Computed values

tetragonal In₂AlAs₃ in I4̄m2, #119 / GW (G0W0@PBEsol) / theoretical band gap: 0.9 eV
hexagonal TiMoN₂ in P6̄m2, #187 / r2SCAN / density of states within about 0.2 eV of the Fermi level: 0.274 states/eV per atom / mean Fermi velocity: 2.205 10⁵ m/s / Drude plasma energy (mean over directions): 2.012 eV / Drude plasma energy (in the basal plane): 2.273 eV / resistivity times mean free path, ρλ (mean over directions): 30.86 10⁻¹⁶ Ω m² / resistivity times mean free path, ρλ (in the basal plane): 24.58 10⁻¹⁶ Ω m²
anatase HfO₂ / PBEsol / shear modulus (Hill average): 50.00 GPa / Young's modulus (Hill average): 138.3 GPa / elastic constant C11: 380.1 GPa / elastic constant C12: 107.2 GPa / elastic constant C13: 148.8 GPa; vs measured: HfO2 (P21/c): shear modulus 109.2 GPa (powder, sonic resonance at room temperature); HfO2 (monoclinic, P21/c): Young's modulus 240 GPa (298 K)
zinc blende BP / PBEsol / theoretical band gap: 1.1 eV; vs measured: band gap 2.0 eV (298 K)
CsCl-type IrGa in Pm3̄m, #221 / PBEsol / shear modulus (Hill average): 51.48 GPa / Young's modulus (Hill average): 144.3 GPa / elastic constant C11: 285.6 GPa / elastic constant C12: 225.9 GPa / elastic constant C44: 74.17 GPa / Poisson's ratio (Hill average): 0.402
NiAs-type SnCu in P6₃/mmc, #194, +2% uniaxial deformation along [0001] / SevenNet-0 (machine-learned potential) / energy relative to the unstrained cell: 1.719 meV/atom / uniaxial stress, positive in tension: 1.457 GPa
CsCl-type CsBr, at a pressure of 2 GPa / PBEsol / electron effective mass: 0.49 electron masses
rhombohedral ZrTiC in R3m, #160 / rev-vdW-DF2 / formation energy: -0.7 eV per atom